Simulation summary

[PBE+U] CsMnO₂Rb (space group P2₁2₁2₁, no. 19): lattice parameter a = 5.659 Å, unit cell dimension b = 7.506 Å, c-axis length = 13.46 Å
[PBE] BaCdPt (space group P6̄m2, no. 187): incompressibility = 44 GPa
[r2SCAN] N₈Si₆Sr (space group Imm2, no. 44), uniaxial strain ε = -4.5% along [001]: CBM effective mass = 1.68 m₀
[PBEsol] GeO₈Si₂Sn (space group P2, no. 3): mh* (harmonic average over directions) = 1.785 m₀
[SevenNet-0 (machine-learned potential)] Na3TaNb2O9 (space group Cmmm): volume = 13 Å^3/atom
[PBEsol] titanium monotelluride (space group F4̄3m, no. 216): net spin moment = 1.0 μB per atom
[SevenNet-0 (machine-learned potential)] CsSi (space group Cmcm): volume = 38 Å^3/atom [lab value: CsSi (P-43n): volume = 38.53 Å³/atom (293 K, diffraction)]
[SevenNet-0 (machine-learned potential)] rosiaite-type calcium metaantimonate, uniaxial strain ε = +1.5% along [11̄00]: strain-induced change in total energy = 1.528 meV/atom, applied uniaxial stress (σ > 0 for tension) = 2.372 GPa